Simulation summary

GaNaGeSeS3 (space group P1, No. 1)
functional: B3LYP
calculated band gap: 3.71 eV

GaAl2Mn6V3 (space group Immm, No. 71)
functional: PBEsol
remark: doubtful
calculated band gap: 0.00 eV

BeCd2SeTe2 (space group P3m1, No. 156)
functional: PBEsol
calculated band gap: 0.53 eV

AlNbO4 (space group F-43m), on the lattice of AlVO4
functional: GW (G0W0@HSE06)
calculated band gap: 7.83 eV

Li3PSe4 (space group Pmn21)
functional: evGW0@r2SCAN
calculated band gap: 3.79 eV

Au4V (space group I4/mmm, No. 139), biaxially strained by +1.5% in the (001) plane
functional: HSE03
calculated band gap: 0.00 eV

MgHN (space group Ama2)
functional: RS-DDH
calculated band gap: 4.85 eV

Ge2BiSbSe5 (space group R3m, No. 160)
functional: HSE06
calculated band gap: 0.29 eV

aluminium monoxycarbide (Al2CO) (space group R-3m, No. 166)
functional: MS0
calculated band gap: 1.34 eV

GeSiC (space group P3m1, No. 156), -1% uniaxial strain parallel to [0001]
functional: mBEEF
calculated band gap: 0.00 eV

MoSi2 (space group P4/mmm), on the lattice of FeSi2
functional: HSE06
calculated band gap: 0.00 eV

Zn4SSe2Te (space group Amm2)
functional: rev-vdW-DF2
calculated band gap: 0.52 eV

HfGe (space group Pnma, No. 62)
functional: OFR2
calculated band gap: 0.00 eV
measured: band gap = 0 eV (metallic, no gap)

PbZr3Ba4O12 (space group Im-3m, No. 229)
functional: HSE06
calculated band gap: 3.98 eV

In3Ag4Au (space group P-6m2, No. 187)
functional: HSE06
calculated band gap: 0.00 eV

barium calcium tungsten oxide (Ba2CaWO6) (space group C2/m, No. 12), -2% uniaxial strain parallel to [001]
functional: HSE06
calculated band gap: 4.34 eV
measured: unstrained Ba2CaWO6 (I4/m): optical gap = 3.6 eV (at room temperature, from the onset of optical absorption)